## InGaO₃ (R3̄, no. 148), -2.4% uniaxial strain along [1-100]
GGA-PBEsol results
average volume per atom: 11 Å^3/atom
experimental value: unstrained InGaO3 (P63/mmc): volume 11.42 Å³/atom (diffraction)

## wurtzite InAs (P6₃mc, no. 186)
GGA-PBE results
average volume per atom: 30 Å^3/atom
experimental value: InAs (F-43m): volume 27.79 Å³/atom (diffraction)

## tetragonal rutile VO₂
GGA-PBE results
average volume per atom: 10 Å^3/atom
experimental value: volume 9.77 Å³/atom (diffraction)

## Cd5S2Se2Te (I-4m2), -3% uniaxial strain along [001]
GGA-PBEsol results
average volume per atom: 28 Å^3/atom

## HfSi₆C₇ (R3m, no. 160)
r²SCAN+rVV10 results
average volume per atom: 11 Å^3/atom

## Ti₄Co₇Ge₃Si₃ (R3m, no. 160), -2% biaxial strain in the (0001) plane
GGA-PBEsol results
average volume per atom: 12 Å^3/atom

## Cd₆Se₅Te (Cm, no. 8)
LDA results
average volume per atom: 28 Å^3/atom

## 2H beta-GaSe
vdW-DF-cx results
average volume per atom: 25 Å^3/atom
experimental value: volume 24.24 Å³/atom (diffraction)

## MgZn₄SSe₄ (Imm2, no. 44)
GGA-PBEsol results
average volume per atom: 22 Å^3/atom

## fcc Ga
LAK results
average volume per atom: 19 Å^3/atom
experimental value: Ga (Cmcm): volume 18.68 Å³/atom (257 K, diffraction)

## epsilon-W₂C
MACE-MPA-0 (machine-learned potential) results
average volume per atom: 13 Å^3/atom

## RuCoNiGe₆ (P3m1, no. 156)
GGA-PBEsol results
average volume per atom: 15 Å^3/atom

## AgC₁₂ (P6/mmm, no. 191)
vdW-DF-cx results
remark: doubtful: it relaxed to a cell whose proportions differ from the given one's by over 8%
average volume per atom: 11 Å^3/atom

## A15 Cr₃Ge
GGA-PBE results
average volume per atom: 12 Å^3/atom

## GeSiO₄ (P2₁, no. 4), at 2 GPa
r²SCAN results
average volume per atom: 14 Å^3/atom

## LaLuAl₂O₆ (P4/mmm, no. 123)
MACE-MPA-0+D3(BJ) (machine-learned potential) results
average volume per atom: 10 Å^3/atom

## CoPt (Pm3̄m, no. 221)
GGA-PBE results
average volume per atom: 14 Å^3/atom
experimental value: CoPt (P4/mmm): volume 13.34 Å³/atom (diffraction)

## L10 TiGa
GGA-PBEsol results
average volume per atom: 15 Å^3/atom

## Sr₂ScNbO₆ (I4/m, no. 87)
GGA-PBEsol results
average volume per atom: 13 Å^3/atom

## Li6MnO5 (I4mm)
PBE+U results
average volume per atom: 9 Å^3/atom

## cubic BaTiO₃ (Pm3̄m, no. 221), +1.2% biaxial strain in the (111) plane
GGA-PBE results
average volume per atom: 13 Å^3/atom
experimental value: unstrained BaTiO3 (Pm-3m): volume 12.87 Å³/atom (diffraction)

## WMoP2I2 (P-6m2)
rev-vdW-DF2 results
average volume per atom: 20 Å^3/atom

## TaVC (P3̄m1, no. 164)
MACE-MPA-0 (machine-learned potential) results
average volume per atom: 12 Å^3/atom

## AlB2-type YB2 (P6/mmm), +2.4% biaxial strain in the (0001) plane
GGA-PBE results
average volume per atom: 13 Å^3/atom
experimental value: unstrained YB2 (P6/mmm): volume 12.12 Å³/atom (diffraction)

## Tl₂ClBr (Fd3̄m, no. 227)
GGA-PBEsol results
average volume per atom: 33 Å^3/atom

## ReTe₂ (Pa3̄, no. 205)
rev-vdW-DF2 results
average volume per atom: 23 Å^3/atom

## Al7N4P3 (R3m)
PET-MAD-S 1.6 (machine-learned potential) results
average volume per atom: 14 Å^3/atom

## AlBNP (P-6m2)
LDA results
average volume per atom: 14 Å^3/atom

## PbSi₂ (C2/m, no. 12)
GGA-PBE results
average volume per atom: 27 Å^3/atom

## orthorhombic Ag₃Sn, -0.75% biaxial strain in the (001) plane
PET-OMAD-S (machine-learned potential) results
average volume per atom: 18 Å^3/atom
experimental value: unstrained Ag3Sn (Pmmn): volume 18.49 Å³/atom (diffraction)

## TiNb2CN2 (P3m1)
PET-OMAD-S (machine-learned potential) results
average volume per atom: 10 Å^3/atom

## ε-TaN (P6̄2m, no. 189), +3% biaxial strain in the (0001) plane
AM05 results
average volume per atom: 12 Å^3/atom
experimental value: unstrained TaN (P-62m): volume 11.34 Å³/atom (diffraction)